Simulation summary

According to PBE, a (010) film of CoFe2 (approx. thickness: 8 Å, orientation: {110} (parent cubic basis), substitution: Ru for outermost Fe) has a density of states within about 0.2 eV of the Fermi energy of 1.254 states/eV per atom, a spin polarisation near the Fermi level of -5.38 % and a largest atomic spin magnetic moment of 2.344 Bohr magnetons.
According to r2SCAN, substitutional Y on the Lu site (Y_Lu) in fluorite-type lutetium dihydride (site fraction 1/8) has a lattice parameter a of 5.019 Å, an avg. dopant–NN distance (8 neighbors) of 2.221 Å and a relative change in volume per atom of 1.608 %.
At the LDA level, a sheet of Ge4H (with F for the outermost H) (remark: doubtful) shows an electron work function of 7.1 eV.
At the HSE06@PBE level, the (100) CsO3Cl surface [Pmn2_1] (16.4 Å thick layer) shows a calculated band gap Eg of 6.6 eV.
According to PBEsol, ordered Cs0.75Rb0.25F [Pm-3m] has an isotropic aggregate VS of 1.574 km/s and a Debye temperature ΘD from the average sound velocity of 178.2 K.
At the AM05 level, Ag3SbSe3 [R3c] shows a volume of 23 Å³ per atom.
According to PBEsol, the (10-10) vanadium monoselenide surface [P6_3/mmc] (15.8 Å thick layer) has an electron work function of 4.6 eV.
According to PBE, Ta substituting for W in WMoSe2Te2 [P3m1] (1 in 4) (remark: doubtful: it includes the strain energy of another functional's geometry) has a substitution energy E_sub of -0.7 eV.
At the PBEsol level, the (11-20) surface of Cu2SeBr [R3m] (5.8 Å film) shows a ⟨dNN⟩ of 2.332 Å, an extent of the slab's atomic coordinates along the surface normal of 4.491 Å and a closest atom–atom distance of 2.289 Å.
At the PBEsol level, substitutional Cu on the Ge site (Cu_Ge) in a sheet of germanium selenide (site fraction 1/16) (remark: doubtful) shows a substitution energy E_sub of 0.7 eV.
According to LAK, substitutional Al on the Si site (Al_Si) (next to 1 Ge and 3 Si) in ordered Ge0.25Si0.75 [P3m1] (site fraction 1/27) (remark: doubtful: it includes the strain energy of another functional's geometry) has a substitution energy E_sub of 0.8 eV.
At the PBEsol level, the (001) zirconium digermanide surface [Cmcm] (7.5 Å thick layer) (remark: doubtful) shows a density of states within about 0.2 eV of the Fermi energy of 0.394 states/eV per atom.
At the PBE level, the neutral Hf vacancy (V_Hf) in ordered Hf0.5Ti0.5N [P-6m2] (pure-element reservoirs, 36-atom supercell) shows a defect formation energy of 3.3 eV.
According to PBEsol, the (100) Ga5W2 surface [P4/mbm] (13.6 Å thick layer) has a density of states within about 0.2 eV of the Fermi energy of 0.540 states/eV per atom.
According to PBE0, Al2Ga4P5As [Pmm2] has a calculated largest eigenvalue gap in the neighborhood of the Fermi level of 2.761 eV and a calculated gap between the highest occupied and lowest unoccupied levels of 2.761 eV.
According to PBE, the (010) VNbO5 surface [Cm] (5.5 Å thick layer) has a conduction band minimum below the vacuum level of 4.9 eV.
At the WC level, Cu4NaS4 [P-3m1] (remark: doubtful: it includes the strain energy of another functional's geometry) shows a ΔHf of -0.4 eV per atom.
At the r2SCAN level, Nb2Ta4CN2 [P1] shows a density of states within about 0.4 eV of the Fermi energy of 0.306 states/eV per atom and an alloy formation enthalpy from the Cm parent compounds Ta4Nb2N3 and Ta4Nb2C3 of -29.08 meV per atom.
As measured, GaSe (P63/mmc) has a band gap of 2.3 eV (film, 3 layers, 77 K, scanning tunnelling spectroscopy). At the HSE06@PBE level, a sheet of β-GaSe [P63/mmc] (1 layer) shows a calculated band gap Eg of 2.8 eV.
According to r2SCAN, CoFeSi4 [C2/m] has a density of states within about 0.4 eV of the Fermi energy of 0.551 states/eV per atom.
At the r2SCAN level, cubic perovskite strontium hafnate shows a volume of 14 Å³ per atom.
Experimentally, PbCa3O (Pm-3m) has a = 4.85 Å (single crystal, 295 K, single-crystal X-ray diffraction). According to PBEsol, antiperovskite PbCa3O [Pm-3m] has a density ρ of 5.140 g/cm³, a ⟨dNN⟩ of 2.602 Å, a lattice parameter a of 4.805 Å and an average distance from Ca to its 2 nearest neighbors of 2.403 Å.
At the r2SCAN level, Sc2YN3 [C2/m] shows a volume of 13 Å³ per atom.
When WC (P-6m2) is measured, the mean surface energy is 2.8 J/m². According to WC, the (10-10) tungsten carbide surface [P6_3/mmc] (12.6 Å thick layer) (remark: doubtful: it includes the strain energy of another functional's geometry) has a γ_surf of 2.8 J/m².
At the LDA level, a sheet of Ge2TeSe [Pmc21] (4 layers) (remark: doubtful) shows a conduction band minimum below the vacuum level of 3.9 eV.
At the PET-MAD-S 1.6+D3(BJ) (machine-learned potential) level, a sheet of BiSbSTe2 [R3m] (1 layer thick) shows a cleavage energy of 0.4 J/m².
At the RPBE level, the (11-20) ordered Mg0.5Zn0.5Se surface [R3m] (4.1 Å thick layer) shows an ionization energy of 6.0 eV.
According to LDA, a sheet of TaSTe [R3m] (1 layer) has a cleavage energy of 0.3 J/m².
According to LDA, the neutral Si vacancy (V_Si) (4-fold site) in Zn2CaSi2 [Imm2] (calculated in a cell of 25 atoms) has a density of states within about 0.4 eV of the Fermi energy of 0.274 states/eV per atom.
At the PBE level, the (100) Ge5Si surface [Imm2] (4.0 Å thick hydrogen-passivated film) shows a conduction band minimum below the vacuum level of 3.1 eV.
According to PBEsol, FeCrCs2Cl6 [C2/m] has an average distance from Cr to its 4 nearest neighbors of 2.407 Å and an average distance from Fe to its 4 nearest neighbors of 2.447 Å.
According to revPBE, neutral antisite Mg on the Pb sublattice (Mg_Pb) in PbMgO2 [P4/nmm] (calculated in a cell of 32 atoms) has a calculated largest eigenvalue gap in the neighborhood of the Fermi level of 2.154 eV and a calculated gap between the highest occupied and lowest unoccupied levels of 2.154 eV.